Calculated properties

[LDA] Al1 Ga1 N2 Sc6 in Fm3̄m, no. 225: average volume per atom = 16.1 Å3/atom
[MACE-MPA-0 (machine-learned potential)] Lu1 O1 P1 Zn1 in R3̄m, no. 166: average volume per atom = 16.0 Å3/atom
[MS2] N1 O1 Sb1 in Cc, no. 9, (001)-plane biaxial strain: -0.5%: average volume per atom = 19.8 Å3/atom
[HSE06] Al2 As1 In4 P5 in P3m1, no. 156: average volume per atom = 24.3 Å3/atom
[LDA] B2 PdCu, at a pressure of 16 GPa: average volume per atom = 11.8 Å3/atom; vs measured: PdCu (Pm-3m) at ambient pressure: volume 13.34 Å³/atom (diffraction)
[mBEEF] A15 Ti₃Pt, at a pressure of 1.5 GPa: average volume per atom = 15.5 Å3/atom; vs measured: Ti3Pt (Pm-3n) at ambient pressure: volume 15.91 Å³/atom (diffraction)
[LDA] S2 Sn1 Te2 Zr1 in P3m1, no. 156: average volume per atom = 25.5 Å3/atom
[MACE-MPA-0 (machine-learned potential)] In1 La1 Y1 Zn1 in F4̄3m, no. 216: average volume per atom = 27.1 Å3/atom
[r2SCAN] K1 S2 Y1 in P3̄m1, no. 164: average volume per atom = 26.3 Å3/atom; vs measured: K1 S2 Y1 (R-3m): volume 25.54 Å³/atom (293 K, diffraction)
[PBEsol] BaCa3Ge8 in R32: average volume per atom = 24.3 Å3/atom
[r²SCAN+rVV10] Ni1 Ti2 in I4/mmm, no. 139: average volume per atom = 14.3 Å3/atom; vs measured: Ni1 Ti2 (Fd-3m): volume 15.11 Å³/atom (diffraction)
[r2SCAN] ScIrCu6 in Fm-3m: average volume per atom = 12.9 Å3/atom
[SCAN+rVV10] rock-salt indium arsenide in Fm3̄m, no. 225: average volume per atom = 22.7 Å3/atom; vs measured: InAs (F-43m): volume 27.79 Å³/atom (diffraction)
[PET-OMAD-S (machine-learned potential)] Si5C in Imm2, at 3 GPa: average volume per atom = 15.8 Å3/atom
[r2SCAN] Cd6 Mg1 S7 in R3m, no. 160: average volume per atom = 25.0 Å3/atom
[BEEF-vdW] LiCa4B3N6 in Im-3m: average volume per atom = 13.1 Å3/atom; vs measured: volume 12.86 Å³/atom (diffraction)
[PBEsol] Cd1 Mg2 O5 Zn2 in R3m, no. 160: average volume per atom = 12.6 Å3/atom
[HSE06] Sc3Bi2Se in Immm: average volume per atom = 24.6 Å3/atom
[SevenNet-0 (machine-learned potential)] As1 Ba1 Mn2 P1 in I4mm, no. 107: average volume per atom = 19.6 Å3/atom
[LDA] Co1 Pt7 in Fm3̄m, no. 225: average volume per atom = 14.4 Å3/atom
[r2SCAN] Al1 Cu1 in P6/mmm, no. 191, -1.2% [11̄00] uniaxial strain: average volume per atom = 14.8 Å3/atom; vs measured: unstrained Al1 Cu1 (C2/m): volume 14.03 Å³/atom (diffraction)
[LDA] Ag2 Pd2 Zn1 in I4/mmm, no. 139: average volume per atom = 14.5 Å3/atom
[MACE-MPA-0 (machine-learned potential)] Sn3PbGe4Si4 in P1: average volume per atom = 26.0 Å3/atom
[BLYP] Mg1 S2 in Pa3̄, no. 205: average volume per atom = 20.1 Å3/atom